crystal, symmetry, system, expt., functional, remark, result
B1 potassium fluoride, -, +2% uniaxial strain along [001], unstrained KF (Fm-3m): volume 19.11 Å³/atom (diffraction), PBE+D3(BJ), -, volume 19.4 Å³ per atom
orthorhombic ordered W0.75Mo0.25O3, No. 38, +1.2% uniaxial strain along [010], -, PET-MAD-S 1.6 (machine-learned potential), -, volume 14.0 Å³ per atom
molybdenum diselenide (MoSe2), -, "isolated sheet, on the lattice of MoS2", -, GGA-PBE, -, ionisation energy 5.15 eV
orthorhombic HfSi2N4, No. 74, on the lattice of GeSi2N4, -, PBE0, -, calculated band gap 2.42 eV
LiAlTe2, I-42d, -, "a = 6.351, c = 11.691 Å", GGA-PBE, -, crystallographic density Dx 3.911 g/cm3; mean NN distance 2.682 Å; cell length a 6.418 Å; lattice constant c 11.92 Å; avg. NN distance at the Al site (4 neighbors) 2.648 Å
orthorhombic CSiO4, No. 65, -, -, mBJ, -, calculated band gap 3.26 eV
hexagonal SrVSi3O9, No. 188, -, -, r²SCAN, -, magnetic moment per atom 0.00 μB per atom
orthorhombic MgZn5O6, No. 21, -1.5% uniaxial strain along [001], -, GGA-PBEsol, -, volume 11.8 Å³ per atom
orthorhombic ordered Cd0.5Zn0.5Hf2O5, No. 38, on the lattice of CdZnGe4O10, -, r²SCAN, -, harmonic mean of the directional hole effective masses 1.394 m₀
NbMoS4, P-3m1, "+1.6% biaxial strain in the (0001) plane, other dimensions held", -, GFN1-xTB (tight binding), doubtful: it relaxed to a cell whose proportions differ from the given one's by over 8%, mean density of states in a window of roughly ±0.4 eV centred on EF 0.469 states/eV per atom; strain energy Es 4.727 meV per atom; avg. in-plane stress (+ = tension) 2.555 GPa
wurtzite beryllium oxide, -, +0.5% biaxial strain in the (0001) plane, -, r²SCAN, -, strain energy Es 0.560 meV per atom; avg. in-plane stress (+ = tension) 2.671 GPa
tetragonal Lu2ScAlO6, No. 87, -, -, SevenNet-0 (machine-learned potential), -, min. optical phonon freq. at Γ (imag. as negative) -238.5 cm⁻¹
orthorhombic Zr2N2O, No. 62, -, -, MACE-MPA-0 (machine-learned potential), -, formation energy per atom -2.07 eV per atom
rhombohedral InGaCuO4, No. 160, -0.75% uniaxial strain along [11-20], -, GGA-PBE, -, magnetic moment per atom 0.14 μB per atom
KTlTeI6, P42/mmc, at 3 GPa, -, HSE06@PBE, -, calculated band gap 1.03 eV
ScTaV2Re2, Imm2, -, -, MACE-MPA-0 (machine-learned potential), -, bulk modulus B0 207 GPa